Computed values

ZrMoN$_2$ (space group P-3m1, #164), +1.5% isotropic strain within the (0001) plane / PBEsol / calculated band gap 0.00 eV
SnSi$_2$ (space group I-4m2, #119) / HSE06 / calculated smallest direct gap 0.929 eV
2H-GaSb, [1-100], [11-20] shear strain component = +3.38% / LDA (remark: without LO-TO splitting) / top optical phonon 229 cm-1; vs lab value: GaSb (F-43m): highest zone-centre phonon 226 cm⁻¹ (by Raman scattering, on a bulk sample)
Co$_5$Pd (space group P-3m1, #164) / MACE-MPA-0 (machine-learned potential) / shear modulus (Hill average) 78.86 GPa / Young's modulus (Hill average) 207.5 GPa / elastic constant C11 313.0 GPa / elastic constant C12 145.0 GPa / elastic constant C13 109.3 GPa / elastic constant C33 336.3 GPa
FePd (space group P6$_3$/mmc, #194) / r2SCAN / net moment 1.68 μB/atom; vs lab value: FePd (alloy, Fm-3m): saturation moment per atom 1.685 μB (magnetic induction)
wurtzite ZnS (space group P63mc), +2% biaxial strain in the (0001) plane / HSE06@PBE / calculated smallest direct gap 3.060 eV; vs lab value: unstrained ZnS (2H, P63mc): band gap 3.91 eV (2 K, gap at Gamma)
AgLi7O4 (space group Cm) / LAK (remark: doubtful) / hole mass (harmonic mean over directions) 4.572 m_e
FeCo$_2$Pt$_2$ (space group I4/mmm, #139) / MACE-MPA-0 (machine-learned potential) / lowest optical phonon at the zone centre (negative if imaginary) 65.40 cm⁻¹